LaCoGe₃ (I4mm, no. 107) by rev-vdW-DF2 -> longitudinal elastic wave velocity 4.82 km/s, transverse sound speed cT 2.74 km/s, T_Debye 342 K
L12 ZrRh₃ by LDA -> longitudinal elastic wave velocity 6.15 km/s, transverse sound speed cT 3.40 km/s, T_Debye 459 K [experiment: Debye temperature 436 K (calorimetric)]
monoclinic GaTe (C2/m, no. 12) by PBE+D3 -> longitudinal elastic wave velocity 2.93 km/s, transverse sound speed cT 1.72 km/s, T_Debye 175 K [experiment: Debye temperature 158 K (monoclinic)]
NaCl-type RbI by vdW-DF-cx -> longitudinal elastic wave velocity 2.21 km/s, transverse sound speed cT 1.21 km/s, T_Debye 101 K [experiment: longitudinal speed of sound 2.231 km/s (NaCl structure, polycrystal, derived from elastic constants and density, VRH average), transverse speed of sound 1.179 km/s (NaCl structure, polycrystal, derived from elastic constants and density, VRH average), Debye temperature 108 K (NaCl structure, 298 K, from elastic constants, from room-temperature elastic constants)]
cubic SrF₂ (Fm3̄m, no. 225) by vdW-DF3-opt2 -> longitudinal elastic wave velocity 5.27 km/s, transverse sound speed cT 2.84 km/s, T_Debye 373 K [experiment: longitudinal speed of sound 5.249 km/s (fluorite, 298 K, Hill average of single-crystal constants, ultrasonic pulse), transverse speed of sound 2.84 km/s (fluorite, polycrystal), Debye temperature 380 K (from elastic constants, ultrasonic elastic constants at low temperature)]
1T-NiTe₂ by r²SCAN -> longitudinal elastic wave velocity 3.08 km/s, transverse sound speed cT 1.64 km/s, T_Debye 169 K
rock-salt KCl (Fm-3m) by vdW-DF-cx -> longitudinal elastic wave velocity 3.88 km/s, transverse sound speed cT 2.21 km/s, T_Debye 225 K [experiment: longitudinal speed of sound 3.947 km/s (rock salt, single crystal, 298 K, Hill average of single-crystal elastic constants, ultrasonic pulse), transverse speed of sound 2.175 km/s (295 K, Voigt-Reuss-Hill average of measured elastic constants), Debye temperature 230 K (low-temperature value)]
Th3P4-type La₃Se₄ by revTPSS -> longitudinal elastic wave velocity 4.12 km/s, transverse sound speed cT 2.17 km/s, T_Debye 243 K [experiment: Debye temperature 195 K (calorimetric)]
AlB2-type MgB₂ (P6/mmm, no. 191) by rev-vdW-DF2 -> longitudinal elastic wave velocity 10.8 km/s, transverse sound speed cT 6.71 km/s, T_Debye 1012 K [experiment: Debye temperature 750 K (AlB2 type, calorimetric, specific heat)]
layered LiVO₂ by revPBE+D3 -> longitudinal elastic wave velocity 7.63 km/s, transverse sound speed cT 4.61 km/s, T_Debye 747 K
cubic FeS₂ by BEEF-vdW -> longitudinal elastic wave velocity 7.94 km/s, transverse sound speed cT 5.09 km/s, T_Debye 697 K [experiment: longitudinal speed of sound 8.1 km/s (pyrite), transverse speed of sound 5.18 km/s (pyrite), Debye temperature 645 K (calorimetric, from T^3 region of heat capacity)]
chalcopyrite CuGaSe₂ by revPBE -> longitudinal elastic wave velocity 4.20 km/s, transverse sound speed cT 2.31 km/s, T_Debye 266 K [experiment: Debye temperature 262 K (chalcopyrite, low-temperature limit, T to 0 K)]
A15 Nb₃Al (Pm3̄n, no. 223) by AM05 -> longitudinal elastic wave velocity 5.46 km/s, transverse sound speed cT 2.23 km/s, T_Debye 280 K [experiment: longitudinal speed of sound 5.76 km/s (polycrystal, 300 K), Debye temperature 290 K]
LuCo3B2 (P6/mmm) by revPBE+D3 -> longitudinal elastic wave velocity 6.52 km/s, transverse sound speed cT 3.81 km/s, T_Debye 577 K [experiment: Debye temperature 476 K (calorimetric, specific heat)]
Pt (Fm3̄m, no. 225) by PBE+D3 -> longitudinal elastic wave velocity 4.10 km/s, transverse sound speed cT 1.71 km/s, T_Debye 232 K [experiment: longitudinal speed of sound 4080 m/s (fcc, 293 K), transverse speed of sound 1730 m/s, or 1.73 km/s (293 K), Debye temperature 234 K (fcc, bulk value)]
LaNi₁₂B₆ (Cmc2₁, no. 36) by r²SCAN -> longitudinal elastic wave velocity 6.59 km/s, transverse sound speed cT 3.60 km/s, T_Debye 552 K